Computed values

| formula | symmetry | case | functional | result | experiment |
|---|---|---|---|---|---|
| Tm<sub>5</sub>Sb<sub>2</sub> | Cmcm | - | r2SCAN+rVV10 | V/N 26.9 Å3/atom | - |
| V<sub>2</sub>NiO<sub>6</sub> | P-1 | (100) surface plane | r2SCAN+U+rVV10 | E<sub>surf</sub> 0.96 J/m^2 | - |
| Eu2Ni2SiC | Immm | - | DFT-r2SCAN | E<sub>f</sub> -0.42 eV per atom | - |
| V<sub>4</sub>CuO<sub>11</sub> | Cm | - | r2SCAN+U | calculated Kane parameter E<sub>p</sub> for the transition across the lowest direct bandgap 0.57 eV; calculated absorption onset relative to the band gap 0.31 eV; birefringence Δn at 589 nm 0.192; refractive index at 589 nm 3.09 | - |
| CoY<sub>3</sub>O<sub>6</sub> | Cmc2<sub>1</sub> | - | r2SCAN+U | calculated smallest direct band-gap energy E<sub>g</sub>,dir 2.01 eV; calculated band gap including spin-orbit coupling 1.98 eV | - |
| C | Immm | - | phonons at Γ and the response to a field (r2SCAN+rVV10) | static dielectric constant ε<sub>s</sub> (AMSET input) 5.4; effective polar phonon energy 81 meV | - |
| CuCr2O4 | I41/amd | - | r2SCAN+U | incompressibility 188 GPa | bulk modulus = 152 GPa (powder, 300 K, diamond-cell X-ray diffraction in helium) |
| ZrPbO<sub>4</sub> | I4<sub>1</sub>/a | - | r2SCAN+rVV10 | magnetic moment 0.00 Bohr magnetons per atom | - |
| D022 VNi3 | I4/mmm | - | revTPSS | mass density 8.77 g/cm^3; DOS(E<sub>F</sub>) 0.58 per eV per atom | - |
| sulvanite-type VCu<sub>3</sub>Te<sub>4</sub> | - | - | r2SCAN+rVV10, harmonic | ω<sub>min</sub> at cell-doubling q-points (r2SCAN, negative if imaginary) 37 cm-1; highest Γ-point phonon frequency without LO-TO splitting (r2SCAN) 294 cm-1; lowest zone-centre optical mode frequency calculated with r2SCAN (negative if imaginary) 64 cm-1; mean phonon wavenumber at the r²SCAN level 149 cm-1; r2SCAN ZPE 27.8 meV atom⁻¹; upper-to-lower edge frequency ratio of the lowest phonon band gap (r2SCAN, 1 if no gap) 1.51 | - |
| Cu2ZnSiTe2S2 | C2 | - | r2SCAN+rVV10 | mass density 5.19 g/cm^3; energy relative to competing phases 51 meV atom⁻¹; cohesive energy per atom 3.63 eV per atom | - |
| InTc<sub>2</sub>Hf<sub>3</sub> | P4/mmm | - | DFT-r2SCAN | E<sub>f</sub> -0.52 eV per atom | - |
| SnHf<sub>3</sub>O<sub>8</sub> | P1 | temperature: 300, grain: 1 | Boltzmann equation in r2SCAN | r2SCAN BTE lattice thermal conductivity at 300 K, averaged over x, y and z 6.88 W/(m K); smallest eigenvalue of the κ<sub>L</sub> tensor at 300 K (r2SCAN-BTE) 5.86 W/(m K); ratio of maximum to minimum directional lattice thermal conductivity at 300 K from the Boltzmann transport equation with the r2SCAN functional 1.31; r2SCAN BTE mode-averaged phonon linewidth normalized by frequency at 300 K 1.72 %; ratio of coherence conductivity κ<sub>c</sub> to total lattice thermal conductivity κ<sub>L</sub> at 300 K (BTE with the r2SCAN functional) 4.71 %; orientationally averaged lattice thermal conductivity κ<sub>lat</sub> for 1 nm grains at 300 K from the Boltzmann transport equation with r2SCAN 1.11 W/(m K) | - |
| vysotskite (PdS) | P42/m | - | DFT-HSE06 | V/N 17.2 Å3/atom | volume = 17.07 Å³/atom (diffraction) |
| Bi<sub>2</sub>MgLa | P4/nmm | - | DFT-PBEsol | mass density 8.33 g/cm^3; energy relative to competing phases 10 meV atom⁻¹; DOS(E<sub>F</sub>) 0.64 per eV per atom | - |
| Ti<sub>4</sub>C<sub>3</sub>N | R-3m | - | DFT-r2SCAN | shear modulus G 211 GPa; Young's modulus 502 GPa | - |
| SrZn2O3 | Cmc21 | - | DFT-HSE06 | magnetic moment 0.00 Bohr magnetons per atom | - |
| Sc<sub>2</sub>NS | R-3m | - | DFT-r2SCAN | E<sub>f</sub> -2.11 eV per atom | - |
| GaPd<sub>8</sub>Ge<sub>2</sub> | C2/m | - | DFT-r2SCAN | E<sub>f</sub> -0.47 eV per atom | - |
| PtCaSr | P2<sub>1</sub>/c | - | r2SCAN, from the optical spectrum | plasma frequency ω<sub>p</sub> of the free electrons 2.44 eV | - |
| SnNi<sub>2</sub>Y<sub>2</sub> | Immm | - | r2SCAN+rVV10 | incompressibility 100 GPa | - |
| Bi2Mg4O9 | P-3c1 | temperature: 300, grain: 20 | DFT-PBEsol | phonon thermal conductivity κ<sub>ph</sub> in the best heat-conducting direction at 300 K (Boltzmann transport, PBEsol functional) 8.43 W/(m K); average lattice thermal conductivity of the isotopically pure crystal at 300 K (BTE, PBEsol) 7.47 W/(m K); 4ph share of the total scattering rate of heat-carrying phonons in a PBEsol phonon BTE calculation at 300 K 2.9 %; phonon mean free path at 50% cumulative lattice thermal conductivity at 300 K (BTE, PBEsol) 87.8 nm; κ<sub>lat</sub> (a axis, 300 K, PBEsol BTE) 6.90 W/(m K); κ<sub>L</sub> along b at 300 K (BTE, PBEsol) 6.90 W/(m K) | - |
| CaMgF4 | P21/c | - | DFT-r2SCAN | electronic part of the relative permittivity (ε<sub>el</sub>) 2.07; lowest optical phonon frequency at Γ 68 cm-1; top of the phonon spectrum at Γ with the LO–TO correction applied 583 cm-1 | - |
| NbCuO<sub>3</sub>F | P-1 | - | r2SCAN+U+rVV10 | shear modulus G 47 GPa; Young's modulus 121 GPa | - |